BeO in P63/m by r²SCAN => mean atomic volume 8.1 A^3/atom; vs measured: BeO (P63mc): volume 6.90 Å³/atom (diffraction)
Pd8ZnIn2, (110)-oriented slab, about 12 Å thick (on the ordered crystal's own axes), with Tl for the outermost In by r²SCAN => density of states N(E) averaged over approximately EF ± 0.2 eV 0.422 states/eV per atom
Cr2C in I4/mcm, tetragonal by WC => density of states N(E) averaged over approximately EF ± 0.4 eV 0.885 states/eV per atom
Rb2AgCl7 in C2/m by HSE06 => mean atomic volume 32.6 A^3/atom
Ba3Rh (100) in Cmcm, orthorhombic, 10.6 Å film by AM05 (remark: doubtful: it includes the strain energy of another functional's geometry) => surface energy per unit area 0.78 J/m²
AlB2-type ScB2, Mg replacing Sc, 1 in 8 by r²SCAN => ΔE_sub 2.31 eV
VW3N4 (100) in Imm2, orthorhombic, 4.2 Å film by PBEsol => density of states N(E) averaged over approximately EF ± 0.2 eV 0.591 states/eV per atom
RaMnSbF in P4/nmm, tetragonal by PBEsol (remark: not the ground state) => density of states N(E) averaged over approximately EF ± 0.2 eV 0.554 states/eV per atom, spin polarisation of the electronic states near the Fermi level -5.77 %, isotropic shear modulus μ (Hill approximation) 16.34 GPa, E_Hill 43.64 GPa, elastic stiffness coefficient c11 78.57 GPa, elastic stiffness coefficient c12 20.49 GPa